Computed values

hybrid DFT (HSE06) run on ZnCd2SeTe2 [No. 8] finished: calculated maximum bandgap in the neighbourhood of the Fermi energy = 1.690 eV, calculated gap between the highest occupied and lowest unoccupied levels = 1.690 eV
hybrid DFT (HSE06) run on PbCuYS3 [No. 62] finished: calculated maximum bandgap in the neighbourhood of the Fermi energy = 2.550 eV, calculated gap between the highest occupied and lowest unoccupied levels = 2.550 eV
hybrid DFT (HSE06) run on Al4ScN5 [No. 119], Er atom occupying a Sc lattice site, 1 in every 5 substituted (remark: doubtful) finished: calculated maximum bandgap in the neighbourhood of the Fermi energy = 3.749 eV; vs experiment: Sc0.20Al0.80N (wurtzite, P63mc): band gap 5.4 eV (film, optical absorption)
vdW-DF-C09 run on zinc-blende MgSe [F-43m], Ni substituting for Mg, 1 in 27 finished: calculated maximum bandgap in the neighbourhood of the Fermi energy = 1.489 eV, calculated gap between the highest occupied and lowest unoccupied levels = 0.000 eV; vs experiment: undoped MgSe (zinc blende, F-43m): band gap 4.05 eV (300 K)
hybrid DFT (HSE06) run on HgCd4S2Se3 [No. 8] finished: calculated maximum bandgap in the neighbourhood of the Fermi energy = 0.988 eV, calculated gap between the highest occupied and lowest unoccupied levels = 0.988 eV
DFT (LDA) run on orthorhombic perovskite GaLaO3 finished: calculated maximum bandgap in the neighbourhood of the Fermi energy = 3.615 eV, calculated gap between the highest occupied and lowest unoccupied levels = 3.615 eV; vs experiment: band gap 4.4 eV
DFT (r2SCAN) run on chalcopyrite GaCuS2, Pd atom occupying a Cu lattice site, 1 in every 8 substituted finished: calculated maximum bandgap in the neighbourhood of the Fermi energy = 0.961 eV, calculated gap between the highest occupied and lowest unoccupied levels = 0.000 eV; vs experiment: undoped GaCuS2 (chalcopyrite, I-42d): band gap 2.48 eV (polycrystal, 300 K, direct, photoacoustic spectroscopy)
DFT (PBEsol) run on wolframite-type TaScO4, Hf atom occupying a Ta lattice site, 1 in every 4 substituted finished: calculated maximum bandgap in the neighbourhood of the Fermi energy = 4.062 eV, calculated gap between the highest occupied and lowest unoccupied levels = 0.000 eV